DFT results

| Compound | Space group | System | Functional | Result | lab value |
|---|---|---|---|---|---|
| Li2CuTaSe2S2 | Fmm2 | - | PET-MAD-S 1.6 (machine-learned potential) | shear modulus (Hill average) 15.75 GPa; Young's modulus (Hill average) 41.86 GPa; Poisson's ratio (Hill average) 0.329; longitudinal speed of sound in a polycrystal 3.693 km/s; transverse speed of sound in a polycrystal 1.865 km/s; elastic Debye temperature 222.1 K | - |
| beta-Mn-type Mo3Al2C | - | uniaxial [111] strain of +0.8% | r2SCAN | calculated band gap 0.00 eV | unstrained Mo3Al2C (P4132): band gap 0 eV (a metal, no gap) |